Formula & Symmetry & System & Theory & Remark & Result & experiment \\
\hline
CuNCO & Cmcm, #63 & - & G0W0+BSE & - & n at 589 nm including e–h interaction 2.455 & - \\
ScTa3Zr2 & P-62m & - & r²SCAN & - & formation enthalpy 0.3 eV/atom & - \\
Sr3Ag2Mg2P4 & P-3m1 & - & OFR2 & - & formation enthalpy -0.9 eV/atom & - \\
NaAuPbTe₂ & P2/c, #13 & - & r²SCAN & - & unit-cell parameter a 7.940 Å; b-axis lattice constant 4.987 Å; lattice parameter c 8.338 Å; D_calc 6.980 g/cm^3; average nearest-neighbor distance ⟨d_NN⟩ 2.820 Å; lattice parameter β (conventional cell) 100.5 deg & - \\
orthorhombic tritantalum pentanitride & - & - & r²SCAN & - & unit-cell parameter a 3.872 Å; b-axis lattice constant 10.26 Å; lattice parameter c 10.30 Å; D_calc 9.950 g/cm^3; average nearest-neighbor distance ⟨d_NN⟩ 1.994 Å; Ta–neighbour distance averaged over the 6 closest atoms 2.087 Å & a = 3.893, b = 10.264, c = 10.264 Å (diffraction, on the paper's own axes), density = 9.85 g/cm³ \\
Al3N2As & P63mc & on the lattice of Ga3N2As & HSE & - & density of electronic states g(E) within roughly 0.4 eV on either side of the Fermi level 0.064 states/eV per atom & - \\
HfTaW2Si2 & Fmm2 & - & GGA-PBEsol & - & formation enthalpy -0.4 eV/atom & - \\
ZrSiO4 & P63mc & - & GGA-PBEsol & without LO-TO splitting & highest optical phonon frequency at Γ 1107 cm^-1 & ZrSiO4 (zircon, tetragonal, I41/amd): highest zone-centre phonon = 1008 cm⁻¹ (Raman spectroscopy) \\